Zr3Co3Ga [Cmcm, #63] | DFT-r2SCAN | formation energy per atom -0.32 eV atom⁻¹
Nb3Co [Pm-3n, #223] | DFT-r2SCAN | formation energy per atom -0.01 eV atom⁻¹
Al4SiC4 [Pnma, #62] | DFT-HSE06 | formation energy per atom -0.17 eV atom⁻¹
HfTaAlC [P63mc] | DFT-r2SCAN | formation energy per atom -0.70 eV atom⁻¹
CuAg [P4/mmm, #123] | DFT-r2SCAN | formation energy per atom 0.12 eV atom⁻¹
Hf3SiN [Cmcm] | DFT-r2SCAN | formation energy per atom -1.25 eV atom⁻¹
TiNb2C2 [R-3m, #166] | DFT-r2SCAN | formation energy per atom -0.77 eV atom⁻¹
Ge3SbTe6 [P2_1/m, #11] | r²SCAN+rVV10 | formation energy per atom 0.02 eV atom⁻¹
ordered ScSe0.75S0.25 [R-3m, #166] | r²SCAN+rVV10 | formation energy per atom -1.91 eV atom⁻¹
Ca2Nb2O7 [P-1] | DFT-r2SCAN | formation energy per atom -3.14 eV atom⁻¹; vs observed: Ca2Nb2O7 (P21): formation enthalpy -3346 kJ/mol (298.15 K)
Sr3Bi2O [Pbam, #55] | DFT-r2SCAN | formation energy per atom -1.61 eV atom⁻¹
Hg3SbI2Cl [Pm, #6] | r²SCAN+rVV10 | formation energy per atom -0.34 eV atom⁻¹
SrPd2As2 [I4/mmm] | DFT-r2SCAN | formation energy per atom -0.84 eV atom⁻¹
La3Mg7In4 [C2/m, #12] | r²SCAN+rVV10 | formation energy per atom -0.39 eV atom⁻¹
Er4Sb3 [I-43d] | r²SCAN+rVV10 | formation energy per atom -1.13 eV atom⁻¹
ordered inverse spinel Zn2SnO4 [P4_122, #91] | r²SCAN+rVV10 | formation energy per atom -1.79 eV atom⁻¹